{"compound": "rhombohedral LaCuO3", "space_group": "No. 167", "system": "ε_[0001] = -2.4%, uniaxial", "observed": "unstrained LaCuO3 (R-3c): a = 5.499, c = 13.217 Å (diffraction)", "method": "r2SCAN meta-GGA", "a [angstrom]": 5.531, "lattice constant c [angstrom]": 12.86, "ρ [g/cm^3]": 7.324, "average nearest-neighbour interatomic distance [angstrom]": 2.051, "shortest Cu–neighbor distance in the first coordination shell [angstrom]": 1.944, "maximum first-shell bond length around copper [angstrom]": 1.944}
{"compound": "tetragonal ScNi2Al", "space_group": "No. 123", "method": "r2SCAN meta-GGA", "a [angstrom]": 2.988, "lattice constant c [angstrom]": 6.113, "ρ [g/cm^3]": 5.760, "average nearest-neighbour interatomic distance [angstrom]": 2.561}
{"compound": "cubic MgYAuGa", "space_group": "No. 216", "method": "r2SCAN meta-GGA", "a [angstrom]": 6.879, "ρ [g/cm^3]": 7.753, "average nearest-neighbour interatomic distance [angstrom]": 2.979, "shortest Y–neighbor distance in the first coordination shell [angstrom]": 2.979, "maximum first-shell bond length around yttrium [angstrom]": 2.979}
{"compound": "orthorhombic ZrRuAl", "space_group": "No. 63", "method": "r2SCAN meta-GGA", "a [angstrom]": 4.097, "b-axis lattice constant [angstrom]": 9.345, "lattice constant c [angstrom]": 5.373, "ρ [g/cm^3]": 7.080, "average nearest-neighbour interatomic distance [angstrom]": 2.643}